Calculated properties

At the DD-RSH-CAM+SOC level, CsBeAs (space group P-6m2) shows a calculated smallest direct gap of 1.773 eV. According to LDA+SOC, AuZn$_{2}$Ge (space group #194) has a calculated band gap of 0.00 eV. At the HISS level, CaRu2Zn2B (space group P4/mmm) shows a bulk modulus of 118 GPa. At the r2SCAN meta-GGA level, Zr3FeO (space group Pm-3m) (remark: not the ground state) shows a density of 6.688 g/cm³, a mean distance to the nearest neighbour of 2.388 Å, a lattice constant a of 4.410 Å and a mean distance from the Fe site to its 12 nearest neighbours of 3.119 Å. According to DFT (PBEsol), PdAu3 (space group Pmm2) has a volume of 16.4 Å³/atom. At the PET-OMat-S (machine-learned potential) level, NiCu3 (space group Pmmm) shows an energy relative to the I4/mmm structure of 0.39 meV/atom. According to r2SCAN meta-GGA, CoPt$_{4}$ (space group #87) has a density of states within about 0.4 eV of the Fermi level of 0.968 states/eV per atom, a spin polarisation near the Fermi level of -29.38 % and a largest spin moment on one atom of 2.254 μB. At the HSE06 hybrid DFT level, Ti$_{3}$ReNi$_{2}$ (space group #123) ([100] axis strained uniaxially by +3%) shows a lowest optical phonon at the zone centre (negative if imaginary) of 95.58 cm⁻¹. According to DFT (PBEsol), InAl$_{5}$As$_{3}$P$_{3}$ (space group #156) (ε$_{biax}$ = -3% in the (0001) plane, all other strains zero) has a lowest optical phonon at the zone centre (negative if imaginary) of 32.25 cm⁻¹. At the TM level, Zr$_{2}$VAl$_{3}$ (space group #166) ([0001] axis strained uniaxially by +2.4%) shows a density of states within about 0.2 eV of the Fermi level of 0.867 states/eV per atom, a spin polarisation near the Fermi level of -6.93 % and a largest spin moment on one atom of 0.709 μB. At the PBE0 level, Sc$_{3}$InYN$_{5}$ (space group #44) shows an elastic Debye temperature of 711.9 K. According to TM, Y$_{2}$IrNi$_{3}$ (space group #166) has a volume of 15.6 Å³/atom. According to DFT (PBEsol), K$_{2}$TlInCl$_{8}$ (space group #82) has a volume of 29.9 Å³/atom. According to r2SCAN meta-GGA, TiSi4C5 (space group Cm) (remark: doubtful: it includes the strain energy of another functional's geometry) has a formation energy of 0.53 eV/atom. According to r2SCAN meta-GGA, Zr2MoAu (space group Fm-3m) (+2% biaxial strain in the (001) plane) has a density of states within about 0.2 eV of the Fermi level of 0.793 states/eV per atom, a mean Fermi velocity of 4.024 10⁵ m/s, an energy relative to the unstrained cell of 8.553 meV/atom and a mean in-plane stress, positive in tension of 3.749 GPa. According to vdW-DF3-opt1, Mg$_{3}$BN$_{3}$ (space group #123) ([001] axis strained uniaxially by +2%) has an energy relative to the unstrained cell of 3.003 meV/atom and a uniaxial stress, positive in tension of 4.864 GPa. Experimentally, Cs3BS3 (P21/c) has a volume of 33.02 Å³/atom (diffraction). According to DFT (PBEsol), Cs$_{3}$BS$_{3}$ (space group #176) has a volume of 49.4 Å³/atom. According to r2SCAN meta-GGA, HfNiCuIn (space group F-43m) has a density of states within about 0.2 eV of the Fermi level of 0.395 states/eV per atom, a mean Fermi velocity of 4.598 10⁵ m/s, a Drude plasma energy (mean over directions) of 3.885 eV and a resistivity times mean free path, ρλ (mean over directions) of 16.34 10⁻¹⁶ Ω m². At the SevenNet-l3i5 (machine-learned potential) level, Ta5W (space group P4/mmm) shows a formation energy of -0.04 eV/atom. At the r²SCAN+D3(BJ)-ATM level, FrRbK$_{2}$OCl$_{2}$ (space group #107) shows a lowest optical phonon at the zone centre (negative if imaginary) of 33.47 cm⁻¹, a mean electronic relative permittivity of 2.616 and a long-wavelength refractive index (mean over directions) of 1.617. At the vdW-DF-cx level, Cd$_{2}$GaAl$_{2}$ (space group #10) shows a density of states within about 0.2 eV of the Fermi level of 0.404 states/eV per atom. At the PBEsol+DMFT level, WMo3 (space group Cmmm) shows a largest lasting moment of a d shell in the paramagnet of 0.061 μB, a largest instantaneous moment of a d shell of 1.750 μB and a mass enhancement of the quasiparticles of 1.077. According to SevenNet-0 (machine-learned potential), MgCd4O5 (space group I4/m) (+2% biaxial strain in the (100) plane) has a lowest optical phonon at the zone centre (negative if imaginary) of -95.03 cm⁻¹. According to DFT (PBEsol), CrHfWN$_{3}$ (space group #156) has a formation energy of -0.82 eV/atom.